{"formula": "NbWGe2Si2", "sg": "C2/m", "xc": "r2SCAN+D3(BJ)+SOC", "cell volume per atom [Å³ per atom]": 15}
{"formula": "FeCoAl2", "sg": "Fm-3m, no. 225", "xc": "LDA", "cell volume per atom [Å³ per atom]": 11}
{"formula": "V3Mo", "sg": "P4/mmm, no. 123", "xc": "LDA", "cell volume per atom [Å³ per atom]": 13}
{"formula": "Ni2MnCu", "sg": "C2/c", "xc": "PET-OMat-S (machine-learned potential)", "remark": "not the ground state", "cell volume per atom [Å³ per atom]": 12}
{"formula": "LaAg4Ga2", "sg": "I4/mmm, no. 139", "xc": "HSE06", "cell volume per atom [Å³ per atom]": 20}
{"formula": "RbH", "sg": "P6_3/mmc, no. 194", "xc": "LDA", "cell volume per atom [Å³ per atom]": 24, "measured": "RbH (Fm-3m): volume = 27.50 Å³/atom (diffraction)"}
{"formula": "HfAuIn", "sg": "F-43m, no. 216", "xc": "r2SCAN", "cell volume per atom [Å³ per atom]": 22}
{"formula": "cubic GeTe", "xc": "revPBE0", "cell volume per atom [Å³ per atom]": 27, "measured": "volume = 27.27 Å³/atom (diffraction)"}
{"formula": "Rh7Ga", "sg": "Fm-3m, no. 225", "xc": "PET-MAD-S 1.6 (machine-learned potential)", "cell volume per atom [Å³ per atom]": 14}
{"formula": "MgAs2", "sg": "I4_122, no. 98", "case": "at 1 GPa", "xc": "PET-MAD-S 1.6 (machine-learned potential)", "cell volume per atom [Å³ per atom]": 24}
{"formula": "CdSnPAs", "sg": "I2_12_12_1, no. 24", "case": "+2% biaxial strain in the (100) plane", "xc": "HSE06", "cell volume per atom [Å³ per atom]": 27}
{"formula": "Y2Mn4SnSi3", "sg": "Amm2", "xc": "HSE06", "remark": "doubtful", "cell volume per atom [Å³ per atom]": 19}